Calculations on BaAgCuAs2 (barium silver copper arsenide) (I-4m2, no. 119) (lattice parameters set to BaMgCuAs2 values) with r2SCAN yield a calculated band gap of 0.00 eV.

With PBEsol, we obtain for Li2CdSnS4 (lithium cadmium tin sulfide) (I-42m, no. 121) a calculated band gap of 1.84 eV. When Li2CdSnS4 (Pmn21) is measured, the band gap is 3.26 eV (powder, diffuse reflectance).

Calculations on Y2AgAuTe (yttrium silver gold telluride) (P-6m2, no. 187) with WC yield a formation energy of -0.80 eV per atom.

With r2SCAN, we obtain for Nb8Cu intermetallic (I4/mmm, no. 139) a calculated band gap of 0.00 eV.

With PBEsol, we obtain for Sr3Al2As4 (strontium aluminum arsenide) (C2/m, no. 12) a formation energy of -0.92 eV per atom.

Calculations on Al4In2Sb3As3 (P3m1, no. 156) with LDA yield a volume of 27.1 Å³ per atom.

Calculations on Li6Ag2B (lithium silver boride) (Fm-3m, no. 225) with HSE06 (remark: doubtful: it includes the strain energy of another functional's geometry) yield a formation energy of 0.23 eV per atom.

With r2SCAN, we obtain for fluorite-type cobalt disilicide (Fm-3m, no. 225) (ε_biax = +1% in the (111) plane) a resistivity at 300 K of 9.5 μΩ cm. When unstrained CoSi2 (Fm-3m) is measured, the resistivity is 15 μΩ cm (single crystal, 298 K, high residual resistivity from defects).

With AM05, we obtain for Cs2Au2ZrS3Se (P1) a formation energy of -0.94 eV per atom.

Calculations on LuO2 (lutetium oxide) (C2/m, no. 12) with PBEsol yield a shear modulus (Hill average) of 75.32 GPa, a Young's modulus (Hill average) of 197.0 GPa, a Poisson's ratio (Hill average) of 0.308, a longitudinal speed of sound in a polycrystal of 5.337 km/s and a transverse speed of sound in a polycrystal of 2.811 km/s.

Calculations on ZnK2RbCsAs2 (R3m, no. 160) with HSE06 yield a lattice constant a of 5.889 Å, a lattice constant c of 28.64 Å, a density of 2.963 g/cm³ and a mean distance to the nearest neighbour of 3.027 Å.

With PET-OMat-S (machine-learned potential), we obtain for ZrCuAl2 intermetallic (P4/mmm, no. 123) a bulk modulus of 110 GPa.